First-principles data

In3Al2P2As3 (No. 160) by HSE06 => calculated minimum vertical band gap 1.372 eV
ordered Hg0.2Zn0.8Te (No. 44) by GW (G0W0 from r2SCAN) => calculated minimum vertical band gap 1.752 eV
wurtzite aluminum phosphide (No. 186), at a pressure of 3 GPa by GLLB-SC => calculated minimum vertical band gap 3.998 eV [experimental value: AlP (zincblende, F-43m) at ambient pressure: smallest direct gap 3.63 eV (4 K, optical)]
Ti2PtNiGe2 (No. 160) by LDA (VWN) => calculated minimum vertical band gap 1.210 eV
ordered Ba0.5Ca0.5As (No. 187), uniaxially strained by -2% along [1-100] by HSEsol+SOC => calculated minimum vertical band gap 0.972 eV, elastic strain energy 2.328 meV atom⁻¹, uniaxial tensile stress (negative in compression) -1.206 GPa
PbCdSSe (P63mc), on the lattice of HgCdSSe by HISS => calculated minimum vertical band gap 1.886 eV
PbZnSeTe (No. 160) by HSE06 => calculated minimum vertical band gap 1.665 eV, directionally averaged hole effective mass (harmonic mean) 0.372 m0
Pb2SnSe2Te (P-3m1), +3% biaxial strain in the (10-10) plane by HISS => calculated minimum vertical band gap 0.697 eV, elastic strain energy 14.00 meV atom⁻¹, half-trace of the in-plane stress tensor (compression negative) 2.417 GPa
LiSc2TaO6 (No. 146), biaxially strained by +2.25% in the (0001) plane, cell otherwise fixed by r2SCAN => calculated minimum vertical band gap 4.711 eV
Sc3LuO6 (P3m1) by HSE06 => calculated minimum vertical band gap 5.630 eV
FrNa4Br5 (No. 71) by r2SCAN => calculated minimum vertical band gap 4.422 eV
TiPtS2Se2 (Cm) by LDA (remark: doubtful: the gap is so narrow that the bands may be crossed or inverted) => calculated minimum vertical band gap 0.559 eV
CdPbF6 (No. 148), biaxially strained by +3% in the (0001) plane, cell otherwise fixed by DD-RSH-CAM => calculated minimum vertical band gap 7.559 eV
ordered BaSe0.25Te0.75 (No. 47), at a pressure of 6 GPa by HSE06 => calculated minimum vertical band gap 2.053 eV
MgZn2CdTe4 (No. 6) by revPBE0 => calculated minimum vertical band gap 2.797 eV, isotropic shear modulus μ (Hill approximation) 18.05 GPa, E_Hill 47.11 GPa, Poisson's ratio (Hill) 0.305, isotropic aggregate V_P 3.587 km s⁻¹, aggregate shear-wave velocity V_S 1.899 km s⁻¹
Mg2CdZnTe4 (No. 115) by PBE0 => calculated minimum vertical band gap 3.042 eV
K2PdC2 (No. 164) by GLLB-SC => calculated minimum vertical band gap 3.415 eV [experimental value: smallest direct gap 2.55 eV (powder, diffuse reflectance)]
copper aluminum disulfide (CuAlS2) (No. 194), +2.4% [11-20] uniaxial strain, lateral dimensions fixed by r2SCAN => calculated minimum vertical band gap 1.951 eV [experimental value: unstrained CuAlS2 (I-42d): band gap 3.46 eV]
ZnCd2S3 (P-3m1) by N12-SX => calculated minimum vertical band gap 1.580 eV
BaMgO2 (P4/nmm), at 16 GPa by PBEsol => calculated minimum vertical band gap 2.888 eV
Mg2Cd2STe3 (No. 8), ε_biax = -1.2% in the (001) plane by optB88-vdW => calculated minimum vertical band gap 1.144 eV
AsTeCl (No. 186), at the lattice parameters of AsSeCl by HSE06+D3(BJ) => calculated minimum vertical band gap 1.798 eV
Cd6BeS7 (R3m) by GW (G0W0 from r2SCAN) => calculated minimum vertical band gap 2.313 eV
CaLa2ZrO6 (No. 146) by LDA => calculated minimum vertical band gap 4.372 eV
ordered Mg0.5Hg0.5S (No. 156) by HSE06 => calculated minimum vertical band gap 1.464 eV
Ga5PAs2Sb2 (No. 160) by HISS => calculated minimum vertical band gap 0.513 eV
Zn4SeS2Te (I-4), +2% biaxial strain in the (100) plane, other dimensions held by HLE17 => calculated minimum vertical band gap 2.234 eV
LiLa2CuO2Se2 (P-4m2) by PBEsol+D3(BJ) => calculated minimum vertical band gap 2.101 eV
Ba3B2Ti3O12 (No. 189) by HISS => calculated minimum vertical band gap 4.970 eV
titanium disulfide (TiS2) (No. 136) by mTASK => calculated minimum vertical band gap 0.246 eV
TlSrFCl2 (No. 11), at the lattice parameters of TlCdFCl2 by r2SCAN+rVV10 => calculated minimum vertical band gap 4.666 eV
CdBi2Te2Se2 (No. 5) by HSE12 => calculated minimum vertical band gap 1.380 eV